crystal & space group & case & method & remark & result & expt. \\
\hline
Heusler Co2MnGa & Fm-3m & - & DFT-LDA & - & net spin moment 1.01 μ_B/atom & saturation moment per atom 1.02 μB \\
ZrHfO4 & R-3m & - & MACE-MPA-0 (machine-learned potential) & - & Hill shear modulus 93.07 GPa; modulus of elasticity (Hill average) 247.1 GPa; C$_{11}$ 359.0 GPa; C$_{12}$ 149.2 GPa; C$_{13}$ 207.2 GPa; C$_{33}$ 303.8 GPa & - \\
HfKAsCl$_2$ & P$\bar{6}$m2 & - & DFT (PBE) & - & orientationally averaged effective hole mass (harmonic average) 1.675 mₑ & - \\
zinc-blende ZnS & F-43m & +0.5% biaxial strain in the (001) plane & Stillinger-Weber (force field) & without LO-TO splitting & ω$_{max}$(Γ) 472 cm-1 & unstrained ZnS (F-43m): highest zone-centre phonon 277 cm⁻¹ (Raman scattering at room temperature) \\
Ag2InTaO5 & P4mm & at 10 GPa & revPBE & - & mean density of states in a window of roughly ±0.2 eV centred on E$_F$ 0.043 states/eV per atom & - \\
ZrLa$_2$BaO$_6$ & P2$_1$/c & - & DFT-LDA & doubtful: it includes the strain energy of another functional's geometry & formation enthalpy -3.49 eV atom⁻¹ & - \\
Al$_2$LuYO$_6$ & P$\bar{3}$m1 & - & MACE-MPA-0 (machine-learned potential) & - & mean atomic volume 11.7 A^3/atom & - \\
CaAg$_2$O$_2$ & C2/c & - & DFT (PBE) & - & calculated electronic band gap 1.34 eV & - \\